ordered Hg0.5Zn0.5Se0.25Te0.75 (P3m1, #156); PBEsol; V/N: 30 Å³/atom
Ag2Te3(001) (Immm, #71), 5.0 Å film; r2SCAN; work function φ: 5.4 eV
VOF3 (vanadyl trifluoride), neutral O monovacancy (v(O)) in a sheet, 40-atom cell; BEEF-vdW; computed largest spacing between adjacent energy levels near the Fermi level: 2.889 eV; computed HOMO-LUMO energy gap ΔEHL: 0.357 eV
Fe2Si (diiron silicide) (P-62m, #189), (10-10) facet, 16.7 Å film; r2SCAN; average DOS within approximately ±0.2 eV of the Fermi level: 0.476 states/eV per atom; spin polarisation in the vicinity of the Fermi level: -49.46 %; highest spin moment of any atom: 2.757 Bohr magnetons
Bi4Si3O12 (bismuth orthosilicate) (I-43d, #220), Mg at the Bi position (MgBi), 1 in 8; PBEsol (remark: doubtful: the moment doesn't fit the electron count, so bands are partly filled on this k-mesh); total spin moment ms of the cell: 0.881 Bohr magnetons; highest spin moment of any atom: 0.041 Bohr magnetons
rock-salt magnesia; PBEsol; V/N: 9 Å³/atom; vs expt.: volume = 9.34 Å³/atom (296 K, diffraction)
TiIrSi (Pnma, #62), neutral Ir-on-Si antisite defect (IrSi), 24-atom cell, from the pure elements; PET-MAD-S 1.6 (machine-learned potential); E_form: 2.3 eV
BaGeN2 (I-42d); HSE06; computed E_gap: 3.7 eV
MoSSe (P3m1, #156), Cr at the Mo position (CrMo) (next to 3 S and 3 Se), 1 in 12; rev-vdW-DF2; computed largest spacing between adjacent energy levels near the Fermi level: 0.528 eV; computed HOMO-LUMO energy gap ΔEHL: 0.528 eV; vs expt.: MoSSe (Janus 1H monolayer, P3m1): optical gap = 1.75 eV (monolayer, 77 K, photoluminescence)
ordered Hf0.5Ti0.5ZrSeO5 (Cm, #8); RPA@r²SCAN; heat of formation: -2.4 eV atom⁻¹
BaPt4Pd8 (C2/m), neutral Pt interstitial, 26-atom cell; r2SCAN; displacement d_max of the most displaced host atom: 1.316 Å
B2 cobalt monoaluminide, Pt at the Co position (PtCo), 1 in 16; r2SCAN; unit cell dimension a: 2.840 Å; average bond length at the dopant site (8 nearest neighbors): 2.532 Å; change in average atomic volume: 1.831 %
CaThBr6 (Pmma), sheet, 1 layer; HSEsol+SOC (remark: doubtful: a label or description may not fit the structure that was computed); ionization potential (IP): 7.1 eV
hexagonal gadolinium(III) oxide (P-3m1, #164); PBEsol; highest spin moment of any atom: 6.778 Bohr magnetons
SnGe2SSe5 (Cm, #8); r²SCAN+D3(BJ); V/N: 24 Å³/atom
Fr3Cu3As2 (R-3m, #166), Sb at the As position (SbAs), 1 in 8; PBEsol; computed largest spacing between adjacent energy levels near the Fermi level: 0.863 eV; computed HOMO-LUMO energy gap ΔEHL: 0.863 eV